First-principles data

Formula & Symmetry & System & experimental value & Functional & Remark & Calculated lowest direct bandgap [eV] \\
\hline
rock-salt PbTe & - & - & smallest direct gap = 0.32 eV (rocksalt, 300 K) & r²SCAN & - & 1.130 \\
AgP$_2$BiSe$_6$ & R$\bar{3}$, no. 148 & - & smallest direct gap = 1.67 eV (at 20 K, by thermoreflectance, on a thin flake) & PBE+D3(BJ) & - & 1.263 \\
phenacite-type Ge$_3$N$_4$ & - & (0001) face, film 7.7 angstroms in thickness & - & DFT-LDA & - & 0.878 \\
Ruddlesden-Popper Ba2ZrO4 & I4/mmm & (001) surface, 6.7 Å film & - & GGA-PBEsol & - & 2.829 \\
NaCs$_2$Br$_3$ & P$\bar{3}$m1, no. 164 & (11$\bar{2}$0) face, film 4.7 angstroms in thickness & - & GGA-PBE & - & 4.092 \\
BiSbTe3 & R-3m & - & - & PBE+D3(BJ) & doubtful: the gap is so narrow that the bands may be crossed or inverted & 0.074 \\
Ta$_2$O$_5$ & Pmmn, no. 59 & (010) face, film 13.1 angstroms in thickness & bulk Ta2O5 (Amm2): band gap = 4.0 eV (powder, diffuse reflectance) & HSE06@PBE & - & 3.955 \\
CdI2-type HfS$_2$ & - & sheet, 2 monolayers & - & DFT-LDA & - & 1.812 \\